With SOGGA, we obtain for the Ni-Pd-Cd compound NiPd2Cd4 [I4/mmm] an atomic volume of 16.3 Å3/atom.
Calculations on the Ti-Cu-Al compound Ti2CuAl3 [P6_3/mmc] with SevenNet-0 (machine-learned potential) yield an atomic volume of 15.4 Å3/atom.
Calculations on the Sc-Hf-Ir compound Sc2HfIr2 [P-3m1] with r²SCAN yield an atomic volume of 19.7 Å3/atom.
With r²SCAN+SOC, we obtain for ScRhGe (scandium rhodium germanide) [P-62m] an atomic volume of 16.4 Å3/atom.
Calculations on Pt5SbSi [P4/mmm] with HSE06 yield an atomic volume of 16.0 Å3/atom.
With HSE06, we obtain for hexagonal YH3O3 an atomic volume of 8.6 Å3/atom. As measured, it has a volume of 8.59 Å³/atom (diffraction).
With r²SCAN, we obtain for the La-Zn-Ga compound LaZn4Ga2 [P2/m] an atomic volume of 18.0 Å3/atom.
Calculations on the Sr-Cd compound SrCd2 [Imma] with WC yield an atomic volume of 27.7 Å3/atom. In the lab, it shows a volume of 28.46 Å³/atom (diffraction).
With r²SCAN, we obtain for the Au-In-Sn-Bi compound AuIn2SnBi [P3m1] an atomic volume of 27.3 Å3/atom.
With r²SCAN+rVV10, we obtain for InGaSeTe [P6_3mc] an atomic volume of 30.0 Å3/atom.
Calculations on the Ti-Co compound TiCo3 [P6_3/mmc] with MEAM (force field) yield an atomic volume of 11.6 Å3/atom. In the lab, TiCo3 (Pm-3m) shows a volume of 11.80 Å³/atom (diffraction).
Calculations on Ga3AlAs2Sb2 [Cm] with GGA-PBEsol yield an atomic volume of 25.7 Å3/atom.
With GGA-PBEsol, we obtain for the Ba-Ni-Ga compound BaNiGa3 [I4mm] an atomic volume of 20.1 Å3/atom.
With PET-OMAD-S (machine-learned potential), we obtain for Ru2IrSi3 (ruthenium iridium silicide) [P4/mmm] an atomic volume of 12.6 Å3/atom.
Calculations on the Sr-Au-Ag-Zn compound SrAu2AgZn2 [P-3m1] with GGA-PBEsol yield an atomic volume of 20.0 Å3/atom.
Calculations on the Nb-Co-Ir-Pb compound Nb2CoIrPb2 [P-4m2] with LDA yield an atomic volume of 18.9 Å3/atom.